First-principles data

| Compound | Symmetry | Case | Theory | Remark | WF [eV] | experiment |
|---|---|---|---|---|---|---|
| rutile-type RuO$_2$ | - | (001)-oriented surface, film thickness 7.7 Å | PBEsol | - | 4.37 | RuO2 (P42/mnm): work function = 4.95 eV (uniformly oxidised above 600 C) |
| NiRuSi$_4$ | P4/mmm, No. 123 | (101)-oriented surface, film thickness 12.8 Å | PBE | - | 4.96 | - |
| Ni$_3$Pd$_2$PtSi$_3$ | Amm2, No. 38 | (010)-oriented surface, film thickness 5.3 Å | PBEsol | - | 4.59 | - |
| AuCu3-type Pd$_3$Mg | - | (111)-oriented surface, film thickness 6.8 Å | PBEsol | - | 4.75 | - |
| Nb2WMo2 | R-3m | (0001) surface, 4.6 Å film | PBEsol | - | 3.67 | - |
| SnCuAg$_2$ | P2$_1$/m, No. 11 | (100)-oriented surface, film thickness 9.8 Å | PBEsol | - | 4.46 | - |
| RuMoSi | F$\bar{4}$3m, No. 216 | (110)-oriented surface, film thickness 6.1 Å | r2SCAN | - | 4.30 | - |
| TiMoSi2 | P21/m | (100) surface, 9.7 Å film | PBEsol | - | 4.01 | - |
| Co2GeSi | P21 | (100) surface, 9.1 Å film | LDA | - | 4.80 | - |
| VNbC | P3m1, No. 156 | (11$\bar{2}$0)-oriented surface, film thickness 4.5 Å | WC | - | 3.17 | - |
| Cu$_3$Ni$_2$ | R$\bar{3}$m, No. 166 | (10$\bar{1}$1)-oriented surface, film thickness 4.3 Å | PBEsol | - | 4.85 | - |
| MnP | Pnma | (001) surface, 8.7 Å film | r2SCAN | doubtful | 5.10 | - |
| MoNbN$_2$ | P6$_3$/mmc, No. 194 | (11$\bar{2}$0)-oriented surface, film thickness 4.4 Å | PBE | - | 3.83 | - |
| PtTe$_2$ | - | In-for-Pt substitution in a sheet, 8.33% In doping | PBE | - | 4.83 | - |
| 1T-TaS$_2$ | - | two-dimensional (2D) nanosheet, 2 ML | rev-vdW-DF2 | - | 5.30 | TaS2 (P-3m1): work function = 5.2 eV |
| Ga$_3$Pt$_2$ | P$\bar{3}$m1, No. 164 | (0001)-oriented surface, film thickness 5.2 Å | optB88-vdW | - | 4.70 | - |
| Y$_2$C$_2$IBr | - | neutral Br-on-I antisite in a sheet, calculated in a cell of 24 atoms | PBEsol | doubtful | 4.62 | - |
| NiFe$_3$S$_4$ | - | two-dimensional (2D) nanosheet | r2SCAN | doubtful | 4.65 | - |
| ZrN | - | (10$\bar{1}$0)-oriented film, approx. thickness 8 Å, As instead of the outermost N | PBE | - | 4.79 | - |
| CoGe | - | (100)-oriented film, approx. thickness 11 Å, Pt instead of the outermost Co | PBE | - | 5.09 | - |
| KCs | P4/mmm, No. 123 | (101)-oriented surface, film thickness 11.7 Å | PBEsol+D3(BJ) | - | 2.25 | - |
| bcc W | - | (110)-oriented surface, film thickness 11.2 Å | r2SCAN | - | 4.86 | work function = 5.25 eV (bcc, single crystal, (110) face, field emission retarding potential) |
| RuMo$_2$TiN$_2$ | Imm2, No. 44 | (100)-oriented surface, film thickness 6.3 Å | PBE | - | 4.07 | - |
| PtBaSi$_3$ | I4mm, No. 107 | (100)-oriented surface, film thickness 6.6 Å | PBEsol | - | 3.71 | - |
| MoOS | F$\bar{4}$3m, No. 216 | (110)-oriented surface, film thickness 9.8 Å | PBE | - | 4.51 | - |
| Ni$_3$Pt | - | (111)-oriented film, approx. thickness 8 Å, Ge instead of the outermost Pt | PBE | - | 4.90 | - |
| Ni2GeSi | Pmc21 | (010) surface, 5.6 Å film | BLYP | - | 3.87 | - |
| SnSiC$_2$ | P6$_3$mc, No. 186 | (10$\bar{1}$0)-oriented surface, film thickness 14.5 Å | r2SCAN | - | 5.13 | - |
| Cr | - | (111) film, about 11 Å thick, with Co for the outermost Cr | LDA | doubtful | 4.20 | - |
| LaAu2 | - | (110) film, about 8 Å thick, with Pd for the outermost Au | r2SCAN | - | 3.35 | - |
| cubic BSb | - | (110)-oriented surface, film thickness 5.5 Å | RPBE | - | 4.94 | - |
| NiCoFe$_2$ | Pmmm, No. 47 | (110)-oriented surface, film thickness 4.1 Å | PBEsol | - | 4.71 | - |